According to r2SCAN+D3(BJ), WPd₂ [Immm, #71] (ε_biax = +1% in the (001) plane) has an atomic volume of 14.8 A^3/atom.

According to r2SCAN meta-GGA, delafossite InCuO₂ has a cell parameter a of 3.311 Å, a cell parameter along the c axis of 17.39 Å, a D_calc of 6.348 g cm⁻³, a mean NN distance of 1.923 Å and an In–neighbour distance averaged over the 6 closest atoms of 2.187 Å. When it is measured, a = 3.29, c = 17.39 Å (3-layer polytype, powder).

According to r2SCAN meta-GGA, MoSnS₂Se₂ [Pm, #6] has a DOS near EF (about ±0.2 eV) of 0.289 states/eV per atom.

According to HSE06 hybrid DFT, SrNiO3 [Pm-3m] has a DOS near EF (about ±0.4 eV) of 0.285 states/eV per atom and a largest on-site spin moment of 1.060 Bohr magnetons.